DFT results

[PBE] ordered Ge0.25Si0.75 (C2/m), uniaxial [100] strain of +1.5%: calculated Eg = 0.44 eV
[r2SCAN] Ta2Nb2V3N7 (C2/m), (001) biaxial strain, ε = +2.4%: calculated Eg = 0.00 eV
[r2SCAN] OsFeSb3As (Pm): calculated Eg = 0.00 eV
[r2SCAN] ordered GeS0.5Se0.5 (Pmn2_1), uniaxial [100] strain of -0.5%: calculated Eg = 0.94 eV [experiment: unstrained GeS0.5Se0.5 (alloy, Pnma): band gap = 1.28 eV (optical absorption)]
[HSE06@PBE] GaAlS3 (Cm): calculated Eg = 2.28 eV
[r2SCAN+rVV10] CaRuO3 (I4/mcm): calculated Eg = 0.00 eV [experiment: CaRuO3 (Pnma): band gap = 0 eV (a metal, no gap)]
[LDA (VWN)] γ-TiCu, uniaxial [100] strain of +1.6%: calculated Eg = 0.00 eV
[PBEsol] HgS (P63mc), +1.12% shear strain between [11-20] and [1-100]: calculated Eg = 0.00 eV [experiment: unstrained HgS (α (trigonal)): band gap = 2.0 eV]
[GLLB-SC] Sc2YInO6 (R3): calculated Eg = 6.53 eV
[LDA] ZnSnO2 (P2_1/m), at a pressure of 9 GPa: calculated Eg = 0.33 eV
[WC] ZnSb (P6/mmm): calculated Eg = 0.00 eV [experiment: ZnSb (Pbca): band gap = 0.56 eV]
[PBE] SnS2 (Fd-3m), +1.6% uniaxial strain along [111]: calculated Eg = 1.11 eV [experiment: unstrained SnS2 (berndtite, P-3m1): band gap = 2.1 eV]
[r2SCAN] ordered Hf0.5Zr0.5O2 (P-4m2): calculated Eg = 4.85 eV
[HSE03] ScGaAl2O6 (R32), R32 site ordering, fraction of unlike pairs = 25%: calculated Eg = 5.71 eV
[HSEsol] ordered Si0.5Ge0.5 (Pm), uniaxial [001] strain of -3%, laterally clamped: calculated Eg = 0.60 eV [experiment: Si0.5Ge0.5 (alloy, amorphous): optical gap = 1.43 eV (film, hydrogenated a-Si,Ge:H, about 50 at.% Ge, magnetron sputtered, Tauc plot)]
[HSEsol] InScO3 (P6_3/mmc), in the InGaO3 lattice: calculated Eg = 4.52 eV